Computed values

* Sr5Nb4O15 (P-3c1): HSEsol electronic dielectric constant 4.27
* wurtzite CdS (P63mc): revPBE electronic dielectric constant 5.93 [experimental value: electronic permittivity = 5.26]
* chalcopyrite ZnSiAs2 (I-42d): BLYP electronic dielectric constant 14.4 [experimental value: electronic permittivity = 10.308 (in the basal plane)]
* BiMg2VO6 (Pnma): GGA-PBEsol electronic dielectric constant 4.10
* cubic double perovskite Sr2AlNbO6: GGA-PBE electronic dielectric constant 4.59
* beta-LiGaO2: r²SCAN electronic dielectric constant 3.11 [experimental value: electronic permittivity = 3.027 (along a, ellipsometry)]
* Y-211 (BaY2CuO5): HSEsol electronic dielectric constant 4.24
* Ca2Ta2O7 (C2): r²SCAN electronic dielectric constant 4.30
* sapphire (Al2O3): PBE+D3 electronic dielectric constant 3.25 [experimental value: electronic permittivity = 3.1 (single crystal, 300 K)]
* paraelectric SbSI (Pnma), on the r2SCAN+rVV10 structure: r2SCAN+rVV10 with independent particles and r2SCAN+rVV10's gap electronic dielectric constant 10.4 [experimental value: SbSI (phase not stated): electronic permittivity = 10 (along c, 295 K)]
* cubic BaSnO3 (Pm-3m): GGA-PBEsol electronic dielectric constant 4.96 [experimental value: electronic permittivity = 3.3 (cubic perovskite, single crystal)]
* LiCuVO4 (Imma): HSE06+D3 electronic dielectric constant 4.23